GGA-PBEsol run on calcium tetraborate (CaB4O7) (#63), (001) plane strained biaxially by +2.4% finished: calculated band gap E_g = 6.4 eV
GGA-PBEsol run on Re4Fe2PdNi3 (#99) finished: magnetic moment per atom = 0.4 Bohr magnetons per atom
PET-OMat-S (machine-learned potential) run on Hf2FeIn (#123) finished: elastic constant C44 = 27.56 GPa, ν (Hill average) = 0.355, longitudinal sound velocity v_l (polycrystalline) = 3.625 km/s, transverse sound velocity v_t of the polycrystalline aggregate = 1.720 km/s, Debye characteristic temperature from elastic data = 216.6 K
MACE-MPA-0 (machine-learned potential) run on ZrCuGe (P4/nmm) finished: lowest zone-center optical phonon frequency (negative if imaginary) = 90.01 cm^-1
r²SCAN run on InAs2Al2P5 (C2221) finished: mass density = 3.733 g/cm^3, mean nearest-neighbour (NN) spacing = 2.376 Å, lattice constant a = 6.026 Å, b-axis lattice constant = 23.10 Å, unit-cell parameter c = 6.054 Å, average distance from the As site to its 4 nearest neighbors = 2.396 Å
r²SCAN run on X2-Sc2SiO5 (C2/c) finished: lattice constant a = 13.71 Å, b-axis lattice constant = 6.438 Å, unit-cell parameter c = 9.984 Å, mass density = 3.486 g/cm^3, mean nearest-neighbour (NN) spacing = 1.773 Å, β angle of the conventional unit cell = 121.1 °; vs experimental value: density 3.52 g/cm³ (monoclinic C2/c, single crystal)
AM05 run on W9Cu (#65) finished: average DOS within approximately ±0.2 eV of the Fermi level = 0.482 states/eV per atom
r²SCAN run on Ag2CuTiSe4 (#82) finished: atomic volume = 24 Å³ per atom
HSE12s run on Ag3Bi2 (#12) finished: average DOS within approximately ±0.2 eV of the Fermi level = 0.340 states/eV per atom
GGA-PBEsol run on K2LiAs (#63) finished: B_0 = 18 GPa
EAM (force field) run on TaCoCu4 (#216) (remark: without LO-TO splitting) finished: top zone-centre optical mode = 418 cm^-1
r²SCAN run on molybdenum hemicarbide (Mo2C) (#60), (100) plane strained biaxially by +0.5% finished: lattice constant a = 4.697 Å, b-axis lattice constant = 6.089 Å, unit-cell parameter c = 5.236 Å, mass density = 9.044 g/cm^3, mean nearest-neighbour (NN) spacing = 2.096 Å, shortest C–neighbor distance in the first coordination shell = 2.096 Å; vs experimental value: Mo2C (Pbcn): a = 4.731 Å (powder XRD, on the paper's own axes); unstrained Mo2C (β, orthorhombic, Pbcn): density 9.18 g/cm³
WC run on VHfTaO6 (#102) finished: magnetic moment per atom = 0.2 Bohr magnetons per atom
r²SCAN run on AgZnGaS3 (Cm), +2% biaxial strain in the (001) plane finished: atomic volume = 21 Å³ per atom
HSE06+D3 run on scandium oxyiodide (ScOI) (#12), (100) plane strained biaxially by -2% finished: calculated band gap E_g = 3.0 eV
r²SCAN run on Zn2PN3 (Cmc21), -2.4% uniaxial strain along [100] finished: atomic volume = 10 Å³ per atom
rigid-ion Morse (force field) run on BaSiO3 (P212121), -2.4% biaxial strain in the (001) plane finished: E(ε) − E(0) = 6.247 meV atom⁻¹, mean in-plane stress σ_∥ (positive = tensile) = -2.563 GPa
MACE-MPA-0 (machine-learned potential) run on Cu3VSe4 (Imm2) finished: atomic volume = 22 Å³ per atom
BEEF-vdW run on U3RuRh2Sn3 (#174), (0001) plane strained biaxially by +0.5% finished: magnetic moment per atom = 0.7 Bohr magnetons per atom
GGA-PBEsol run on Cr3Fe5 (#65), (001) plane strained biaxially by -1% (remark: doubtful) finished: atomic volume = 10 Å³ per atom
MACE-MPA-0 (machine-learned potential) run on In3Al3P2Sb3As (#1) finished: VRH shear modulus G = 25.09 GPa, Hill-averaged Young's modulus = 65.76 GPa, ν (Hill average) = 0.311, Vickers hardness (empirical model) = 3.788 GPa, longitudinal sound velocity v_l (polycrystalline) = 4.482 km/s, transverse sound velocity v_t of the polycrystalline aggregate = 2.348 km/s
r2SCAN-L run on Hf4TeS (#38) finished: average DOS within approximately ±0.4 eV of the Fermi level = 0.450 states/eV per atom
GGA-PBEsol run on Y3CoZn2 (#123), at 3 GPa finished: magnetic moment per atom = 0.1 Bohr magnetons per atom
rev-vdW-DF2 run on GaSCl (#38), under biaxial strain of +1.5% in the (001) plane, other dimensions fixed finished: calculated band gap E_g = 2.2 eV
r²SCAN run on D019 Ti3In, under uniaxial strain of +1% in the [1-100] direction finished: average DOS within approximately ±0.2 eV of the Fermi level = 0.865 states/eV per atom, E(ε) − E(0) = 0.534 meV atom⁻¹, uniaxial stress (tension positive) = 1.228 GPa
EAM (force field) run on Fe4Ni3 (I4/mmm) (remark: doubtful: it relaxed to a cell whose proportions differ from the given one's by over 8%) finished: B_0 = 140 GPa
vdW-DF-cx run on La3RuSi (#221) finished: formation energy from the elements = -0.1 eV atom⁻¹
HSE03 run on gamma-Cu3Sn finished: calculated band gap E_g = 0.0 eV; vs experimental value: Cu3Sn (Cmcm): band gap 0 eV (metallic, no gap)
r²SCAN run on Ti2V4MoWSi4 (Cm) finished: atomic volume = 14 Å³ per atom
r²SCAN run on Ru3Pd3Al5Sn (Cmm2), +1% biaxial strain in the (001) plane, other dimensions held finished: mean nearest-neighbour (NN) spacing = 2.603 Å, shortest Al–neighbor distance in the first coordination shell = 2.561 Å, maximum first-shell Al–neighbour separation r_max = 3.216 Å
r²SCAN run on IrPtAg2Al4 (#99) finished: calculated band gap E_g = 0.0 eV
SOGGA run on LiAg2SbSe4 (#82) finished: atomic volume = 26 Å³ per atom